Simulation summary

Calculations on orthorhombic TiMo (Cmmm) (-2.4% uniaxial strain along [010], other dimensions held) with DFT (PBE) (remark: without LO-TO splitting) yield a highest zone-center phonon of 242 cm-1.
With PET-OMat-S (machine-learned potential), we obtain for tetragonal WGeSi (I4mm) a shear modulus (Hill average) of 138.1 GPa, a Young's modulus (Hill average) of 332.9 GPa, an elastic constant C11 of 325.9 GPa, an elastic constant C12 of 136.8 GPa, an elastic constant C13 of 91.96 GPa and an elastic constant C33 of 404.0 GPa.
With SevenNet-l3i5 (machine-learned potential), we obtain for tetragonal CuAuGa2Se4 (I-4) an elastic constant C44 of 20.54 GPa, a Poisson's ratio (Hill average) of 0.367, a longitudinal speed of sound in a polycrystal of 3.576 km/s, a transverse speed of sound in a polycrystal of 1.638 km/s and an elastic Debye temperature of 190.2 K.
With HSE06@PBE, we obtain for InGaPAs (P-4m2) a computed band gap of 0.86 eV.
With DFT (PBE), we obtain for rhombohedral HfZr2NbSe8 (R3m) (at 4 GPa) a density of states within about 0.4 eV of the Fermi level of 0.413 states/eV per atom.
Calculations on trigonal MnNbP2 (P-3m1) (at 1.5 GPa) with AM05 yield a computed band gap of 0.00 eV.
With GW (G0W0 from PBE), we obtain for h-boron nitride (P6_3/mmc) (+3% uniaxial strain along [0001]) a computed band gap of 5.33 eV. Experiment gives unstrained BN (hexagonal, P63/mmc) a band gap of 6.4 eV (approximate).
Calculations on monoclinic AgBeN (P2_1/c) with vdW-DF2 yield an electron effective mass of 0.43 m_e.
With HSE06@PBE, we obtain for trigonal ordered WSe1.5Te0.5 (P3m1) (P3m1 order with 24% unlike pairs) a computed band gap of 1.26 eV.
With DFT (PBEsol), we obtain for rhombohedral Eu2SrP2O8 (R-3m) a magnetic moment of 1.08 μB/atom.
With DFT (PBE), we obtain for Pt (Fm-3m) a bulk modulus of 249 GPa. Experimentally, it has a bulk modulus of 276.4 GPa (300 K).
Calculations on a sheet of WSe2 with DFT (PBE) yield an ionization potential of 5.09 eV.
With r2SCAN meta-GGA, we obtain for tetragonal TaNb2W4Al (P4/mmm) (+3.6% biaxial strain in the (110) plane) a density of states within about 0.2 eV of the Fermi level of 0.890 states/eV per atom, an energy relative to the unstrained cell of 37.75 meV/atom and a mean in-plane stress, positive in tension of 9.383 GPa.
Calculations on tetragonal NaBe2Ge2 (P4/nmm) with PET-OMAD-S (machine-learned potential) yield a volume of 15.2 Å³/atom.
Calculations on rhombohedral lead fluosilicate (PbSiF6) (R-3) (-1% biaxial strain in the (10-10) plane) with DFT (PBEsol) yield an energy relative to the unstrained cell of 0.492 meV/atom and a mean in-plane stress, positive in tension of -0.532 GPa.
With PBE+D3(BJ), we obtain for TaWSe4 (P-6m2) (+1% uniaxial strain along [11-20]) a lattice constant c of 12.68 Å, a density of 9.090 g/cm³, a mean distance to the nearest neighbour of 2.562 Å, a shortest distance from Se to its first shell of neighbours of 2.546 Å, a longest distance from Se to its first shell of neighbours of 2.586 Å and a mean transverse strain of -0.185 %. In experiments on unstrained W0.50Ta0.50Se2 (alloy, CdCl2 type, R-3m), the density is 8.999 g/cm³ (powder, X-ray density).
With DFT (PBEsol), we obtain for monoclinic ordered GeS0.5Te0.5 (Cm) (-4.5% uniaxial strain along [010]) an energy relative to the unstrained cell of 12.48 meV/atom and a uniaxial stress, positive in tension of -3.790 GPa.
Calculations on hexagonal ordered TiSi0.5Ge0.5 (P-6m2) with DFT-LDA yield a volume of 16.5 Å³/atom.
Calculations on orthorhombic CdMnZnS3 (Imm2) with DFT (PBEsol) (remark: not the ground state) yield a density of 4.217 g/cm³, a mean distance to the nearest neighbour of 2.383 Å, a lattice constant a of 3.924 Å, a lattice constant b of 3.929 Å, a lattice constant c of 16.80 Å and a mean distance from the S site to its 4 nearest neighbours of 2.413 Å.
Calculations on Mo3VS8 (Pmm2) with DFT (PBEsol) yield a computed band gap of 0.00 eV.
Calculations on monoclinic Sc4AlGaN6 (C2/m) (+1.6% biaxial strain in the (001) plane) with DFT (PBEsol) yield a longest distance from N to its first shell of neighbours of 2.337 Å and a strain normal to the (001) plane of -0.692 %.
Calculations on 15R-zinc(II) sulfide with DFT (PBE) yield a volume of 20.2 Å³/atom. Experimentally, it has a volume of 19.85 Å³/atom (15-layer polytype, diffraction).
With DFT (PBE), we obtain for an ultrathin sheet of Ge2MoCrTe6 (+2% uniaxial strain in its plane, at right angles to a shortest lattice vector) an electron affinity of 4.79 eV.
Calculations on rhombohedral YHg (R-3m) with PET-OMat-S (machine-learned potential) yield an elastic Debye temperature of 177.9 K.